Calculated properties

compound, space group, case, experimental value, functional, remark, result
dipotassium triselenide (K₂Se₃), #36, under biaxial strain of -2% in the (010) plane, unstrained K2Se3 (Cmc21): volume 30.89 Å³/atom (diffraction), DFT-PBE, -, cell volume per atom 30.9 Å³/atom
Ti₂AlN, #194, -, "band gap 0 eV (MAX phase, a metal, no gap)", PW91, -, calculated electronic band gap 0.00 eV
manganese bismuthide (MnBi), #194, ↑↓↑↓ spin stacking of (101̄0) planes, "MnBi (low-temperature phase, NiAs type, P63/mmc): band gap 0 eV (metallic, no gap)", DFT-PBE, -, calculated electronic band gap 0.00 eV
TiGeSi, #43, under 1.5 GPa pressure, -, DFT-PBE, -, electronic density of states near the Fermi level (within about 0.2 eV) 0.370 states/eV per atom
MoAg₆, #225, -0.5% uniaxial deformation along [111], -, EAM (force field), -, cell volume per atom 19.0 Å³/atom
In₃AsSb₂, #44, under biaxial strain of +1.5% in the (001) plane, -, r2SCAN+D3(BJ)-ATM, -, strain energy 2.868 meV/atom; mean in-plane stress (negative in compression) 0.930 GPa
NaLiTe, #129, -, -, DFT (r2SCAN), without LO-TO splitting, highest phonon wavenumber at q = 0 (without LO–TO splitting) 360 cm^-1
HfWS3Se, P3m1, on the lattice of ReWS3Se, -, DFT (LDA), -, DOS at the Fermi level 0.211 states/eV per atom
Zr₃Mn₈Zn, #8, -, -, DFT-PBE, -, ΔH_f -0.13 eV per atom
PbLa₃As₃S, #187, -, -, RPBE, doubtful: it includes the strain energy of another functional's geometry, ΔH_f -1.05 eV per atom
Ba₂Sn₃, #71, -, -, DFT (r2SCAN), -, electronic density of states near the Fermi level (within about 0.2 eV) 0.496 states/eV per atom
C₅SnN₈, #82, under 3 GPa pressure, -, DFT-PBEsol, -, volumetric change -2.288 %
RbKTa₂O₆, #38, -, -, MACE-MPA-0 (machine-learned potential), -, cell volume per atom 13.4 Å³/atom
wurtzite gallium mononitride, #186, under 8 GPa pressure, "GaN (2H, P63mc) at ambient pressure: band gap 3.4 eV", GLLB-SC, -, calculated electronic band gap 3.59 eV
ScGaInAlO6, Cm, "+1.6% uniaxial strain along [010], other dimensions held", -, DFT-PBE, -, electron effective mass m* 0.34 m_0
GeSi₇, #25, sheared by +4.5% between the [100] and [010] axes, -, hybrid DFT (HSE06), -, calculated min. direct gap 1.116 eV
Nb2MoVO8, Cmm2, -, -, PET-OMat-S (machine-learned potential), not the ground state; doubtful: it relaxed to a cell whose proportions differ from the given one's by over 8%; without LO-TO splitting, highest phonon wavenumber at q = 0 (without LO–TO splitting) 774 cm^-1
NbBi, #109, under biaxial strain of +1.6% in the (001) plane, -, PET-MAD-S 1.6 (machine-learned potential), -, cell volume per atom 23.5 Å³/atom
alpha-lithium aluminium oxide, -, under biaxial strain of +0.75% in the (0001) plane, -, r2SCAN+D3(BJ), -, harmonic average of the effective mass of holes over crystal directions 1.744 m_0
PtPd₂NiSi₄, #6, +1% uniaxial deformation along [010], -, PET-OMAD-S (machine-learned potential), -, "strain energy 0.381 meV/atom; uniaxial stress (+ tensile, − compressive) 0.875 GPa"
MgIn₃, #221, -, -, PET-OMAD-S (machine-learned potential), without LO-TO splitting, highest phonon wavenumber at q = 0 (without LO–TO splitting) 156 cm^-1
zirconium oxide sulfide (ZrOS), #198, -, -, DFT-PBE, -, Hill-averaged shear modulus G_H 52.41 GPa; polycrystalline Young's modulus (Hill) 138.7 GPa; stiffness matrix element C11 199.2 GPa; stiffness matrix element C12 97.12 GPa; stiffness matrix element C44 53.33 GPa
Ru₃Si, #225, -, -, PET-OMat-S (machine-learned potential), -, ΔH_f 0.05 eV per atom
Th₂N₂BrCl, #11, under biaxial strain of +3% in the (001) plane, -, DFT (r2SCAN), -, calculated electronic band gap 3.04 eV